PBEsol predicts that the (100) surface of CaC2-type LuC2 (space group I4/mmm) (3.5 Å film) has a calculated energy gap of 0.00 eV. As measured, bulk LuC2 (I4/mmm) has a band gap of 0 eV (a metal, no gap).
r²SCAN predicts that a neutral germanium vacancy in simple cubic germanium (32-atom cell) has a mean outward relaxation of the nearest neighbours around the defect of 0.096 Å and a displacement d_max of the most displaced host atom of 0.096 Å.
rev-vdW-DF2 predicts that a neutral W-on-Se antisite in WSSe (space group P-6m2) (24-atom cell, from the pure elements) has a formation enthalpy of 5.73 eV.
r²SCAN gives the (100) surface of SrCu2Sb2 (space group P4/nmm) (4.6 Å film) a calculated energy gap of 0.00 eV. Experiment gives bulk SrCu2Sb2 (P4/nmm) a band gap of 0 eV (a metal, no gap).